CsKAgSb (P21/m), Ge substituting for Sb, 1 in 8
functional: DFT (r2SCAN)
substitution energy E<sub>sub</sub>: 1.83 eV

VNbMo2O10 (P4mm), neutral O interstitial, 28-atom cell
functional: PBEsol+DMFT
largest persistent d-electron local moment in the paramagnet: 0.949 μB
largest instantaneous d-shell magnetic moment: 1.614 μB

Pt<sub>3</sub>Au (#221)
functional: EAM (force field)
VRH shear modulus G: 47.35 GPa
Young's modulus E in the Hill approximation: 130.2 GPa
mixing enthalpy (reference states: Pt and Au, both in space group Fm-3m): 65.53 meV/atom
Poisson's ratio (Voigt–Reuss–Hill average): 0.375
longitudinal wave velocity of the polycrystalline aggregate: 3.429 km s⁻¹
aggregate shear-wave velocity V<sub>S</sub>: 1.534 km s⁻¹

Ba2MgB2O6 (R-3m), Si substituting for B, 12.5% Si
functional: DFT (r2SCAN)
theoretical HOMO-LUMO gap: 1.860 eV

Mg2C (Fm-3m), (111) surface, 12.5 Å film
functional: DFT (LDA)
electron affinity (EA): 1.83 eV

Al21Si2P10As9 (P3), far pair
functional: hybrid DFT (HSE06)
theoretical largest energy gap near the Fermi level: 1.813 eV
theoretical HOMO-LUMO gap: 0.000 eV

La<sub>2</sub>Pd<sub>3</sub>ZnGe<sub>4</sub> (#115)
functional: BEEF-vdW
density of states N(E) averaged over approximately E<sub>F</sub> ± 0.4 eV: 0.439 states/eV per atom

Ti<sub>5</sub>C<sub>2</sub>N<sub>3</sub> (#71)
functional: DFT-PBEsol
mean atomic volume: 9.5 Å³ per atom

tetragonal Na2LaRuO6 (I4/mmm)
functional: PBEsol+DMFT
theoretical electronic band gap: 0.00 eV

Mg<sub>3</sub>Zr<sub>2</sub> (#166), point defect Hf<sub>Zr</sub>, substituted fraction x = 1/14
functional: DFT-PBEsol
substitution energy E<sub>sub</sub>: 0.01 eV

(010)-oriented Sc<sub>5</sub>Sb<sub>4</sub>Se surface (#71), t<sub>film</sub> = 8.6 Å
functional: SOGGA
remark: doubtful
density of states N(E) averaged over approximately E<sub>F</sub> ± 0.2 eV: 0.327 states/eV per atom

Pd<sub>3</sub>Au<sub>5</sub> (#65)
functional: OFR2
remark: doubtful: it includes the strain energy of another functional's geometry
ΔH<sub>f</sub>: -0.08 eV/atom

post-perovskite magnesium metagermanate (#63), point defect Pb<sub>Ge</sub>, substituted fraction x = 1/6
functional: PET-OMat-S (machine-learned potential)
substitution energy E<sub>sub</sub>: 3.19 eV

Pb3Zn2S5 (C2/m)
functional: hybrid DFT (HSE06)
lattice constant a: 15.72 Å
unit-cell edge length b: 4.141 Å
c-axis length: 10.23 Å
mass per unit volume: 5.936 g/cm3
mean distance to the closest neighbouring atom: 2.458 Å
lattice angle β of the conventional cell: 130.0 degrees

Rb<sub>2</sub>NiS<sub>2</sub>, (010) surface slab, approximately 11 Å thick, indexed in the ordered unit cell, with O on the outermost S sites
functional: HSE12
electron affinity (EA): 1.88 eV

GaAl2As2Sb (Imm2), (010) surface, 12.4 Å film
functional: HSE12s
electron affinity (EA): 3.94 eV

Hg<sub>2</sub>Zn<sub>3</sub>Te<sub>5</sub> (#8)
functional: DFT (LDA)
theoretical HOMO-LUMO gap: 0.080 eV

TiCo<sub>7</sub>Al<sub>8</sub> (#65), pair in the middle configuration
functional: DFT (r2SCAN)
remark: doubtful
minimum Ti–Ti separation: 4.015 Å

(010)-oriented FeIr<sub>5</sub> surface (#8), t<sub>film</sub> = 5.4 Å
functional: DFT (LDA)
electron work function: 4.74 eV

Rh3Ni2Pt2 (Cmcm)
functional: DFT (LDA)
total magnetic moment per atom: 0.00 Bohr magnetons per atom

LaBiTe (P4/nmm), I substituting for Te, 1 in 8
functional: DFT-PBEsol
remark: doubtful
substitution energy E<sub>sub</sub>: -0.58 eV

Mo<sub>4</sub>Co<sub>3</sub> (#65)
functional: r²SCAN+rVV10
density of states N(E) averaged over approximately E<sub>F</sub> ± 0.4 eV: 1.005 states/eV per atom

Ti<sub>2</sub>Rh (#139)
functional: DFT (r2SCAN)
lattice constant a: 3.050 Å
c-axis length: 9.806 Å
experiment: a = 3.078, c = 9.882 Å (MoSi2 type)

AlB2 (P6/mmm), Ti substituting for Al, 1 in 24
functional: DFT (r2SCAN)
density of states N(E) averaged over approximately E<sub>F</sub> ± 0.4 eV: 0.114 states/eV per atom

BaFeS<sub>2</sub>O<sub>8</sub> (#147), neutral point defect Fe<sub>i</sub>, 36 atoms per supercell
functional: PBEsol+DMFT
largest persistent d-electron local moment in the paramagnet: 3.877 μB
largest instantaneous d-shell magnetic moment: 3.894 μB

(10-10)-oriented Sc<sub>2</sub>ZrN<sub>3</sub> surface (#164), t<sub>film</sub> = 8.3 Å
functional: optB88-vdW
density of states N(E) averaged over approximately E<sub>F</sub> ± 0.2 eV: 0.352 states/eV per atom

Sr<sub>7</sub>In<sub>3</sub>O<sub>2</sub> (#10)
functional: DFT (LDA)
density of states N(E) averaged over approximately E<sub>F</sub> ± 0.4 eV: 0.498 states/eV per atom

Ga<sub>6</sub>Te<sub>4</sub>SeS (#8), two-dimensional crystal, 2 monolayers
functional: r²SCAN+D3(BJ)
remark: doubtful
electron affinity (EA): 3.77 eV

InGaN<sub>2</sub> (#8)
functional: hybrid DFT (HSE06)
theoretical largest energy gap near the Fermi level: 1.566 eV
theoretical HOMO-LUMO gap: 1.566 eV
experiment: In0.5Ga0.5N (alloy, wurtzite, P63mc): band gap = 1.75 eV (film, 295 K, optical absorption)

SnGe (P-4m2), Mn substituting for Sn (site 1 of 2), 1 in 16
functional: LAK
remark: doubtful: it includes the strain energy of another functional's geometry
substitution energy E<sub>sub</sub>: 0.90 eV

Ta<sub>2</sub>TiSiC<sub>4</sub> (#156), point defect W<sub>Ta</sub> (site 1 of 2), substituted fraction x = 1/8
functional: DFT (r2SCAN)
substitution energy E<sub>sub</sub>: 1.32 eV

zirconium pentatelluride (#63)
functional: DFT (LDA)
theoretical electronic band gap: 0.00 eV
experiment: band gap = 0.01 eV (orthorhombic Cmcm, single crystal, 2 K, magneto-optical transmission)